We ran HSE06 hybrid DFT on Cu$_2$SnSb (space group R$\bar{3}$m, no. 166) (remark: without LO-TO splitting) and found that its highest zone-center phonon frequency is 158 cm⁻¹. We ran DD-r2SCANH on α-PbO2-type GeO$_2$ (space group Pbcn, no. 60) (+5.4% shear deformation between [001] and [010]) and found that its calculated band gap is 5.30 eV. In experiments on unstrained GeO2 (amorphous), the optical gap is 5.63 eV. When Hf$_2$V$_2$C$_3$ (space group I4/mmm, no. 139) is calculated with RPA@r2SCAN, the formation energy is -0.57 eV per atom. When TiNbTa$_4$ (space group F$\bar{4}$3m, no. 216) (using the TiNbCr$_4$ cell parameters) is calculated with DFT (PBEsol) (remark: without LO-TO splitting), the highest zone-center phonon frequency is 446 cm⁻¹. We ran TPSS on Pt$_2$CuAl (space group P4/mmm, no. 123) and found that its density of states within about 0.2 eV of the Fermi level is 0.195 states/eV per atom and its mean Fermi velocity is 6.370 10⁵ m/s. When AgAlTe$_2$ (space group Pmn2$_1$, no. 31) (ε$_{biax}$ = -1.6% in the (100) plane) is calculated with DFT-LDA, the volume is 29.0 Å³ per atom. Measurements on unstrained AgAlTe2 (I-42d) find a volume of 29.31 Å³/atom (diffraction). We ran DFT (PBEsol) on CuO (space group P4$_2$/mmc, no. 131) (remark: without LO-TO splitting) and found that its highest zone-center phonon frequency is 536 cm⁻¹. Experiment gives CuO (monoclinic tenorite, C2/c) a highest zone-centre phonon of 633.5 cm⁻¹ (powder, in situ Raman). We ran r2SCAN meta-GGA on NbP2 (space group C2/m) (+1% biaxial strain in the (001) plane) and found that its lattice constant a is 8.962 Å, its lattice constant b is 3.328 Å, its lattice constant c is 7.538 Å, its density is 5.257 g/cm³, its mean distance to the nearest neighbour is 2.471 Å and its shortest distance from P to its first shell of neighbours is 2.206 Å. Measurements on unstrained NbP2 (C2/m) find a density of 5.392 g/cm³ (X-ray). We ran PET-OMAD-S (machine-learned potential) on ordered GaAs$_{0.25}$P$_{0.25}$Sb$_{0.5}$ (space group I$\bar{4}$, no. 82) (uniaxial strain ∥ [100]: +1%) and found that its energy relative to the unstrained cell is 0.490 meV/atom and its uniaxial stress, positive in tension is 0.651 GPa. When Hf2N (space group R-3m) is calculated with OFR2, the formation energy is -1.34 eV per atom. We ran r2SCAN+D3(BJ) on ordered Hf$_{0.5}$Zr$_{0.5}$S$_2$ (space group P$\bar{3}$m1, no. 164) (ε$_{biax}$ = +1.5% in the (0001) plane) and found that its strain normal to the (0001) plane is -0.684 %. When RbKAuSb (space group Ama2, no. 40) is calculated with MACE-MPA-0 (machine-learned potential), the formation energy is -0.51 eV per atom.